First-principles data

DFT-LDA predicts that As$_{Sb}^{0}$ in Al$_{4}$P$_{2}$AsSb [P3m1] (72 atoms/cell) has a calculated largest eigenvalue gap in the neighborhood of the Fermi level of 0.506 eV and a calculated E$_{gap}$ (HOMO-LUMO) of 0.506 eV.
DFT (PBEsol) gives IrCo [P-3m1] a N(E) within ~0.2 eV of E$_{F}$ of 0.976 states/eV per atom, an average band velocity magnitude at E$_{F}$ of 3.841 10⁵ m/s, a DOS spin polarization near E$_{F}$ of 0.64 % and a maximum site-projected spin moment of 1.630 μB.
optB88-vdW gives the (100) surface of In3Ga2As2Sb3 [I-4m2] (8.7 Å film) an EA of 4.3 eV.
r²SCAN+SOC predicts that Mg$_{Ti}$ in TiS [P6$_{3}$/mmc] (substituted fraction x = 1/18) has a substitution energy E$_{sub}$ of 0.9 eV.
HSE06 hybrid DFT predicts that Ta$_{Sn}$ in stannite Cu$_{2}$HgSnSe$_{4}$ (substituted fraction x = 1/4) (remark: doubtful) has a net spin magnetic moment per cell of 0.000 μB and a maximum site-projected spin moment of 0.000 μB.
BEEF-vdW gives V$_{Nb}^{0}$ (site 2 of 2) in TaNbP$_{2}$ [Pc] (relative to the pure elements, supercell of 32 atoms) (remark: doubtful: it includes the strain energy of another functional's geometry) a formation enthalpy of 4.5 eV.
r2SCAN meta-GGA gives Co3Pd2CuSe8 [R3m] a N(E) within ~0.4 eV of E$_{F}$ of 0.417 states/eV per atom.
vdW-DF3-opt1 predicts that LaZnAl [Pnma] has a N(E) within ~0.4 eV of E$_{F}$ of 0.591 states/eV per atom.
HSE06 hybrid DFT gives As$_{P}^{0}$ (next to 1 As and 4 Mo) in Mo$_{2}$P$_{3}$As [Cm] (36 atoms/cell) a N(E) within ~0.4 eV of E$_{F}$ of 0.125 states/eV per atom.
optB88-vdW gives Zn$_{Cu}$ in BaMgCu$_{2}$Si$_{2}$ [P-3m1] (25% Zn substitution) a N(E) within ~0.4 eV of E$_{F}$ of 0.408 states/eV per atom.
PET-OMAD-S (machine-learned potential) predicts that BaCu$_{2}$GaS$_{4}$ [I-42m] has a K$_{0}$ of 64 GPa.
DFT (PBEsol) predicts that a (010)-oriented surface of BaAg$_{2}$Te$_{2}$ [Pnma] (slab thickness = 9.2 Å) has a γ$_{surf}$ of 0.4 J m-2.
HSE06 hybrid DFT predicts that the (001) surface of SrCrO4 [I41/a] (12.3 Å film) has a calculated bandgap energy of 4.0 eV. In the lab, SrCrO4 (P21/c) shows an optical gap of 2.45 eV (taken as an indirect gap, at an unstated temperature, by optical absorption, on a single crystal).
PET-OMat-S (machine-learned potential) predicts that Ti$_{8}$NiIrCo$_{2}$ [I4/mmm] has a ΔE$_{f}$ of -0.4 eV/atom.
r2SCAN meta-GGA gives a (100)-oriented surface of UIr$_{2}$Ge$_{2}$ [P4/nmm] (slab thickness = 4.1 Å) (remark: not the ground state) a N(E) within ~0.2 eV of E$_{F}$ of 0.555 states/eV per atom, a DOS spin polarization near E$_{F}$ of 16.84 % and a maximum site-projected spin moment of 2.066 μB.
PET-OMAD-S (machine-learned potential) predicts that In$_{5}$P$_{3}$Sb$_{2}$ [C2] has a shear modulus (VRH average) of 24.66 GPa, an aggregate Young's modulus Y (VRH) of 64.14 GPa, a Poisson's ratio ν$_{H}$ in the Hill approximation of 0.300, an empirically estimated Vickers hardness of 3.724 GPa, an aggregate compressional wave velocity V$_{P}$ of 4.048 km s⁻¹ and a S-wave velocity of the polycrystalline material of 2.162 km s⁻¹.